Simulation summary

PbTi2GeO6 (P4mm, tetragonal) | rev-vdW-DF2 | volume: 13.0 Å³ per atom
AuScNI (R3m, rhombohedral) | DFT (LDA) | volume: 18.0 Å³ per atom
Sn6Te5Se (Amm2, orthorhombic) | rev-vdW-DF2 | volume: 31.0 Å³ per atom
SbFeNi2O6 (R3, rhombohedral), (0001) biaxial strain, ε = -2% | PET-OMat-S (machine-learned potential) | volume: 10.7 Å³ per atom
CsLiCu2Br6 (I-4m2, tetragonal), pressurized to 1.5 GPa | DFT-PBEsol | volume: 25.4 Å³ per atom
NaLaAg2Zn2 (Cm, monoclinic), uniaxial [010] strain of +0.8% | DFT-PBEsol | volume: 21.3 Å³ per atom
D022 Ni3Cr | PET-OMat-S (machine-learned potential) (remark: not the ground state) | volume: 11.0 Å³ per atom
Bi2TeSe (R-3m, rhombohedral) | SevenNet-0 (machine-learned potential) (remark: doubtful: it relaxed to a cell whose proportions differ from the given one's by over 8%) | volume: 31.4 Å³ per atom
CoNi4Si10 (I4/mmm, tetragonal) | GFN1-xTB (tight binding) | volume: 14.7 Å³ per atom
wurtzite GaN | DFT-PBEsol | volume: 11.8 Å³ per atom; vs expt.: volume 11.52 Å³/atom (diffraction)
beta-Y2Si2O7, (100) biaxial strain, ε = -0.8% | DFT-PBE | volume: 13.2 Å³ per atom; vs expt.: unstrained Y2Si2O7 (C2/m): volume 12.91 Å³/atom (100 K, diffraction)
YGa2N3 (P-3m1, trigonal) | DFT (r2SCAN) | volume: 11.1 Å³ per atom